DFT results

[r2SCAN+rVV10 with HSE06 band edges] PbSe(110)/La₂TiO₅(001) stack (remark: this method missed its lab check): conduction band offset (PbSe relative to La₂TiO₅) = -2.37 eV
[r²SCAN] BaF₆HgLi in P312: spin-wave exchange stiffness D = 191 meV Å², micromagnetic exchange stiffness = 0.52 pJ/m
[r²SCAN] CeCu₂O₂Se₂Y in P4mm: formation enthalpy = -2.17 eV atom⁻¹
[r²SCAN] As₂Mn₂Sr in I4/mmm: Neel temperature = 390 K, molecular-field ordering temperature = 984 K, magnon bandwidth = 115 meV, minimum spin-wave velocity = 27 km/s; vs lab value: As2Mn2Sr (P-3m1): Néel temperature = 120 K (by heat capacity, on a single crystal)
[r2SCAN+rVV10] AuBa₂ in C2/m: density of states at the Fermi energy = 0.76 per eV per atom, bare Sommerfeld coefficient = 5.37 mJ/(mol K²)
[r2SCAN + spin-orbit coupling] K₄O₅U in P-1 (remark: The holes are so heavy that they may hop rather than move in bands, which the calculation assumes): σ/τ (undoped, 900 K) = 2.7e-06 ×10¹⁸ per Ω m s
[r2SCAN with HSE06 band edges] MgO₄Se in Pnma, C substitutional on O (CO), Wyckoff position 8d at (0.12, 0.05, 0.33): (4+/2+) transition level above the valence band = 0.50 eV, (4+/2+) transition level below the conduction band = 5.12 eV, (2+/+) double donor level above the valence band = 2.51 eV, (2+/+) double donor level below the conduction band = 3.12 eV, (+/0) donor level above the valence band = 4.47 eV, (+/0) donor level below the conduction band = 1.16 eV
[HSE06 + spin-orbit coupling] LaCuOSe in P4/nmm, electrons: thermopower S with 1e+18 carriers/cm³ at 600 K = -569 μV/K, thermopower S with 1e+19 carriers/cm³ at 600 K = -372 μV/K, thermopower S with 1e+20 carriers/cm³ at 600 K = -188 μV/K, thermopower S with 1e+21 carriers/cm³ at 600 K = -91 μV/K
[r2SCAN+rVV10] BiLaSe in P4/nmm: energy above the convex hull = 0.0 meV per atom
[r²SCAN] Al₄CuIrSr₂ in Amm2, iridium-193 Mössbauer spectra: iridium quadrupole splitting Δ = 3.36 mm/s, electric field gradient V_zz at Ir = 21.8 ×10²¹ V/m², η_Q(Ir) = 0.11
[r²SCAN] kukharenkoite-(La) (Ba₂C₃FLaO₉), evaluated at temperature T = 300 K: heat-capacity-weighted anharmonic linewidth-to-frequency ratio in percent = 3.2
[r²SCAN] AuCu₃Y₂ in Imm2: electric field gradient V_zz at Au = -30.1 ×10²¹ V/m², η_Q(Au) = 0.81, absolute value of eQV_zz/h at the gold nucleus = 398 MHz, highest pure quadrupole resonance frequency of gold = 220 MHz